Computed values

crystal  space group  case  measured  theory  result
LiTlSSe  Cc  -  -  TASK  calculated energy band gap 1.88 eV
NaCaLuH6  P-6  -  -  Hartree-Fock  average volume per atom 12.1 Å³ per atom
HfV3N4  I4/mmm  -  -  HSE  average volume per atom 9.3 Å³ per atom
Rb2TeBr6  I4/m  -  -  r²SCAN  static ε_r 8.3
IrSn2  P4_2/mnm  -  IrSn2 (Fm-3m): volume 21.22 Å³/atom (diffraction)  optB86b-vdW  average volume per atom 25.0 Å³ per atom
Ga2S2Te  Cc  +3% [100] uniaxial strain  -  GW (G0W0@PBEsol)  calculated energy band gap 2.78 eV
Ga3Al2P3Sb2  Imm2  -  -  r²SCAN  d_max from Sb to its first coordination shell 2.652 angstrom
SnSi3  P-4m2  1 GPa  -  r²SCAN  a-axis length 4.017 angstrom; lattice constant c 5.727 angstrom; crystal density 3.648 g/cm3; mean nearest-neighbour distance 2.428 angstrom; shortest center-to-vertex distance in the Sn coordination polyhedron 2.552 angstrom; d_max from Sn to its first coordination shell 2.552 angstrom